Calculated properties

compound & space group & case & method & remark & result & measured \\
\hline
FePdNi & Imm2 & - & DFT (PBEsol) & - & density of states N(E) averaged over approximately E$_F$ ± 0.2 eV 0.727 states/eV per atom; Fermi-surface average of v$_F$ 3.722 10⁵ m/s; DOS spin polarization near E$_F$ -57.65 %; highest spin magnetic moment among all atomic sites 2.865 Bohr magnetons & - \\
MoS$_2$ & - & two-dimensional structure, uniaxially strained in-plane by -0.8%, normal to a shortest lattice vector & GFN1-xTB (tight binding) & - & lowest Γ-point phonon frequency excluding acoustic modes (imaginary reported as negative) 241.8 cm^-1 & - \\
KRbCd2O3 & R-3m & at 3 GPa & DFT (r2SCAN) & - & volume per atom 22.8 Å^3/atom & - \\
Au$_3$P & P$\bar{3}$m1 & - & SevenNet-l3i5 (machine-learned potential) & - & E$_{form}$ 0.19 eV/atom & - \\
Fe$_3$Ga$_3$N$_4$Cl$_4$ & Imm2 & +1.6% biaxial strain parallel to (001) & DFT (PBEsol) & - & magnetization M 0.84 μB/atom & - \\
ScBi$_2$AlO$_6$ & R3 & +2% biaxial strain parallel to (0001) & DFT (PBEsol) & - & CBM effective mass 0.58 m0 & - \\
TiRu & P4/nmm & - & r²SCAN+rVV10 & - & volume per atom 14.8 Å^3/atom & TiRu (Pm-3m): volume = 14.47 Å³/atom (diffraction) \\
AlTaO4 & Cmc21 & +1.5% biaxial strain in the (001) plane & DFT (PBEsol) & - & longest Al–X distance (X = first-shell neighbor) 1.931 Å; out-of-plane strain normal to (001) -1.667 % & - \\
PbSnO$_2$ & P4mm & +3.6% biaxial strain parallel to (001) & HSE06@PBE & - & theoretical bandgap energy 1.74 eV & - \\
Hf$_4$PtMg & C2/m & - & DFT (PBE) & - & E$_{form}$ -0.32 eV/atom & - \\
CaZnO$_2$ & P3m1 & -4.5% biaxial strain parallel to (11$\bar{2}$0) & rigid-ion Morse (force field) & - & E$_{strain}$ 13.84 meV/atom; average in-plane normal stress (+ tensile, − compressive) -2.198 GPa & - \\
Ca$_3$Hg$_2$ & P4/mbm & - & DFT (PBE) & doubtful & density of states N(E) averaged over approximately E$_F$ ± 0.2 eV 0.863 states/eV per atom & - \\
FeNiSbI & P3m1 & - & DFT (PBEsol) & - & volume per atom 17.8 Å^3/atom & - \\
Ti$_4$Si$_3$Ge & P2/m & -1% biaxial strain parallel to (001) & PET-OMat-S (machine-learned potential) & - & volume per atom 14.9 Å^3/atom & - \\
KLaTi$_2$O$_6$ & Pmm2 & at the lattice parameters of KLaHf$_2$O$_6$ & DFT (PBE) & - & CBM effective mass 1.30 m0 & - \\
Sn$_2$CTe$_6$ & C222 & external pressure of 1 GPa & PBEsol+D3(BJ) & doubtful: it relaxed to a cell whose proportions differ from the given one's by over 8% & theoretical bandgap energy 0.00 eV & - \\
vacancy-ordered double perovskite K$_2$PtBr$_6$ & - & +1.5% biaxial strain parallel to (001) & DFT (LDA) & - & E$_{strain}$ 0.855 meV/atom; average in-plane normal stress (+ tensile, − compressive) 0.335 GPa & - \\
GaS & P6$_3$/mmc & initially NiAs-type & PBE+D4 & - & volume per atom 17.7 Å^3/atom & - \\
LaAlO$_3$ & I4/mcm & - & DFT (PBE) & - & volume per atom 11.1 Å^3/atom & LaAlO3 (Pm-3m): volume = 11.11 Å³/atom (diffraction) \\
Ca$_4$GeN$_4$ & P2$_1$/c & -1.5% biaxial strain parallel to (010) & PET-OMat-S (machine-learned potential) & - & E$_{strain}$ 4.293 meV/atom; average in-plane normal stress (+ tensile, − compressive) -2.976 GPa & - \\
galena (PbS) & Fm$\bar{3}$m & uniaxial [001] strain of +1.5%, laterally clamped & DFT (PBE) & without LO-TO splitting & ω$_{max}$(Γ) 55 cm^-1 & unstrained PbS (Fm-3m): highest zone-centre phonon = 65 cm⁻¹ (at 300 K) \\
Hg2SSe & R-3m & on the lattice of Pb2SSe & DFT (PBE) & - & density of states N(E) averaged over approximately E$_F$ ± 0.2 eV 0.627 states/eV per atom; Fermi-surface average of v$_F$ 3.712 10⁵ m/s & - \\
TiTaC$_2$ & R$\bar{3}$m & - & DFT (LDA) & - & density of states N(E) averaged over approximately E$_F$ ± 0.2 eV 0.294 states/eV per atom; Fermi-surface average of v$_F$ 6.798 10⁵ m/s & - \\
body-centered cubic Ru & - & - & DFT (PBE) & - & density ρ 11.81 g/cm³; average nearest-neighbor distance ⟨d$_{NN}$⟩ 2.643 Å; a-axis lattice constant 3.051 Å; average nearest-neighbor distance at the 8-coordinate Ru site 2.643 Å & Ru (hexagonal, P63/mmc): density = 12.45 g/cm³ \\
Sn$_2$S$_3$Se & Ima2 & -0.5% biaxial strain parallel to (001) & DFT (PBE) & - & E$_{strain}$ 0.434 meV/atom; average in-plane normal stress (+ tensile, − compressive) -0.407 GPa & - \\
NbGeC$_2$ & P3m1 & - & MACE-MPA-0 (machine-learned potential) & - & shear modulus (VRH average) 47.24 GPa; isotropic Young's modulus in the Voigt–Reuss–Hill (VRH) scheme 130.1 GPa; elastic modulus C$_{11}$ 269.2 GPa; elastic modulus C$_{12}$ 123.2 GPa; elastic modulus C$_{13}$ 124.3 GPa; elastic modulus C$_{33}$ 314.8 GPa & - \\
Ge$_2$Si$_5$ & Cm & external pressure of 2 GPa & hybrid DFT (HSE06) & - & theoretical bandgap energy 1.11 eV & - \\
VBiAl$_2$O$_6$ & R3 & - & DFT (PBE) & - & E$_{form}$ -2.19 eV/atom & - \\
WMo3O8 & P-6m2 & - & rev-vdW-DF2 & - & density ρ 7.229 g/cm³; average nearest-neighbor distance ⟨d$_{NN}$⟩ 2.040 Å; a-axis lattice constant 2.821 Å; unit cell dimension c 19.99 Å; average nearest-neighbor distance at the 3-coordinate O site 2.040 Å & - \\
SrCaZrTiO6 & F-43m & - & DFT (PBE) & - & E$_{form}$ -3.17 eV/atom & - \\
YFe$_6$Ga$_6$ & Immm & at the lattice parameters of HfFe$_6$Ga$_6$ & DFT (LDA) & - & average nearest-neighbor distance ⟨d$_{NN}$⟩ 2.466 Å; average nearest-neighbor distance at the 20-coordinate Y site 3.025 Å & - \\
β-BiI & C2/m & +3% biaxial strain parallel to (001) & PBE+D3(BJ) & - & E$_{strain}$ 8.303 meV/atom; average in-plane normal stress (+ tensile, − compressive) 1.079 GPa & - \\